Simulation summary

Formula & Space group & Case & experimental value & Functional & Remark & Result \\
\hline
W$_2$HfSi$_2$C$_5$ & #156 & - & - & PET-MAD-S 1.6 (machine-learned potential) & - & elastic constant C44 61.31 GPa; Poisson's ratio (Hill average) 0.328; longitudinal speed of sound in a polycrystal 5.933 km/s; transverse speed of sound in a polycrystal 2.999 km/s; elastic Debye temperature 432.2 K \\
AgNi$_2$VS$_4$ & #111 & - & - & MACE-MPA-0 (machine-learned potential) & - & volume 21.0 Å³/atom \\
PdNiAuIn & #47 & (001) plane strained biaxially by -3%, remaining dimensions unchanged & - & r²SCAN & - & lowest optical phonon at the zone centre (negative if imaginary) 99.46 cm⁻¹ \\
FrTl2TaO4 & I-42m & - & - & HSE & - & density 7.726 g/cm³; mean distance to the nearest neighbour 2.264 Å; lattice constant a 6.705 Å; lattice constant c 8.383 Å; mean distance from the Tl site to its 4 nearest neighbours 2.722 Å \\
WC-type ZrS & - & - & ZrS (P4/nmm): volume = 19.88 Å³/atom (diffraction) & GGA-PBEsol & - & volume 17.3 Å³/atom \\
Rb$_2$ZrClI$_5$ & #107 & - & - & r²SCAN & doubtful & hole mass (harmonic mean over directions) 0.757 m_e \\
ordered In$_{0.25}$Al$_{0.75}$Sb$_{0.5}$As$_{0.5}$ & #160 & - & - & GGA-PBEsol & - & shear modulus (Hill average) 29.97 GPa; Young's modulus (Hill average) 76.59 GPa; elastic constant C11 102.3 GPa; elastic constant C12 36.90 GPa; elastic constant C13 31.61 GPa \\
LiMgTeI & #156 & - & - & DD-r²SCANH & - & theoretical smallest direct gap 4.392 eV \\
Ti$_5$Ru & #65 & - & - & HSE & without LO-TO splitting & top optical phonon 268 cm-1 \\
ordered Mg$_{0.5}$Cd$_{1.5}$Pd & #191 & - & - & HSE & - & density of states within about 0.2 eV of the Fermi level 0.380 states/eV per atom; shear modulus (Hill average) 24.07 GPa; Young's modulus (Hill average) 65.41 GPa; elastic constant C11 89.61 GPa; elastic constant C12 61.32 GPa; elastic constant C13 63.28 GPa \\
MnZnCl2 & C2/m & - & - & HISS & - & net moment 0.00 μB/atom \\
In4Sb3As & Pm-3m & - & - & DFT-LDA & - & volume 25.8 Å³/atom \\